First-principles data

At the r²SCAN+D3(BJ)-ATM level, 4H-SnS2 in P63mc shows an average volume per atom of 23 Å³/atom. According to HSE06, NiAuIn2 in R3m has an average volume per atom of 20 Å³/atom. According to PBEsol, MnInAl2 in I4/mmm has a mean density of states in a window of roughly ±0.2 eV centred on E_F of 0.376 states/eV per atom, a ⟨v_F⟩ of 3.660 10⁵ m/s, a spin polarization near the Fermi level of 57.52 %, a modulus of rigidity (Hill average) of 38.75 GPa, an E_Hill of 103.2 GPa and an elastic stiffness c11 of 158.4 GPa. At the SG4 level, Ir4RhAl5 in P4/m shows a mean density of states in a window of roughly ±0.2 eV centred on E_F of 0.282 states/eV per atom. According to HSE06, MoNi in P4/nmm has a formation energy of 0.2 eV atom⁻¹. According to r²SCAN, In2Ga2NAs3 in R3m has an average volume per atom of 23 Å³/atom. At the HSE06 level, YZrF6 in Fm-3m (+0.5% uniaxial strain along [110]) shows a lowest zone-center optical phonon frequency (negative if imaginary) of 40.81 cm-1. At the CHGNet 0.3.0 (machine-learned potential) level, BN in F-43m (+3.6% uniaxial strain along [111]) shows a strain energy E_s of 13.85 meV/atom and an axial stress under uniaxial loading (tensile positive) of 21.09 GPa. According to mBEEF, TaZrB4 in P6/mmm has an average volume per atom of 10 Å³/atom. According to LDA, In3GaSe4 in R3m (remark: doubtful: it includes the strain energy of another functional's geometry) has a formation energy of -0.5 eV atom⁻¹. At the LDA level, Rb2ZrClI4Br in I4mm shows a formation energy of -1.7 eV atom⁻¹. According to r²SCAN, N2O in Pnma has a calculated band-gap energy of 6.4 eV. According to PET-MAD-S 1.6+D3(BJ) (machine-learned potential), In4TeSeS2 in R3m has an average volume per atom of 29 Å³/atom. According to SG4, KZrF5 in Immm has a modulus of rigidity (Hill average) of 12.11 GPa, an E_Hill of 31.53 GPa, an isotropic Poisson ratio (VRH) of 0.302, an aggregate compressional wave velocity V_P of 4.066 km s⁻¹ and a transverse wave speed c_T in a polycrystalline solid of 2.165 km s⁻¹. At the OFR2 level, W7Ir in Pm-3 (remark: doubtful) shows a mean density of states in a window of roughly ±0.2 eV centred on E_F of 0.639 states/eV per atom. Experiment gives SnCu (P63/mmc) a volume of 19.33 Å³/atom (diffraction). According to vdW-DF-cx, NiAs-type SnCu in P63/mmc has an average volume per atom of 19 Å³/atom. At the r²SCAN level, Zr7Cr in Cmmm shows a calculated band-gap energy of 0.0 eV. According to LAK, RuCoNiAl3 in P4mm (remark: doubtful: it includes the strain energy of another functional's geometry) has a formation energy of -0.6 eV atom⁻¹. At the r²SCAN+SOC level, ScW2Si2 in P4/mbm shows a formation energy of -0.3 eV atom⁻¹. At the PBE0 level, Na4Se3S in P3m1 shows an average volume per atom of 25 Å³/atom. According to GFN1-xTB (tight binding), Ru7Cu in Fm-3m has an average volume per atom of 14 Å³/atom. According to HSE06, Cs2ZrCl4Br2 in C2/m (remark: without LO-TO splitting) has an ω_max(Γ) of 302 cm-1. Measurements on unstrained GeO2 (P42/mnm) find a static permittivity of 14.5 (single crystal, in the basal plane, infrared reflectance). At the PBEsol level, rutile GeO2 (+1.8% shear strain between [001] and [100]) shows a static relative permittivity of 14. At the HSE03 level, La2AuAg3 in Pmm2 shows a calculated band-gap energy of 0.0 eV. At the MS2 level, SrAuAs in P-6m2 shows a mean density of states in a window of roughly ±0.2 eV centred on E_F of 0.250 states/eV per atom and a ⟨v_F⟩ of 3.860 10⁵ m/s. At the r²SCAN level, Li2AgBiBr6 in R3 (+3% biaxial strain in the (0001) plane) shows a lowest zone-center optical phonon frequency (negative if imaginary) of 36.33 cm-1, a ⟨ε_∞⟩ of 4.310, a static refractive index n(0) averaged over directions of 2.076 and a double refraction (n_e − n_o) of -0.020. According to r²SCAN, LuAgSn in P63mc (remark: doubtful) has a Drude plasma energy ħω_p along the c axis of 1.503 eV. At the optB86b-vdW level, Ca3Al2Se6 in R3 (remark: doubtful: it includes the strain energy of another functional's geometry) shows a formation energy of -1.4 eV atom⁻¹. At the HISS+SOC level, BaMg2AgZn in I4mm shows a mean density of states in a window of roughly ±0.2 eV centred on E_F of 0.611 states/eV per atom. At the r²SCAN level, ScGa2AlN4 in P-4m2 shows a conduction-band effective mass of 0.30 m₀. According to EAM (force field), FeNi5 in P2/m has an average volume per atom of 11 Å³/atom. At the r²SCAN+rVV10 level, Mg2ScTaO6 in R3 (+1.5% biaxial strain in the (0001) plane, other dimensions held) shows a calculated E_g^dir of 5.012 eV.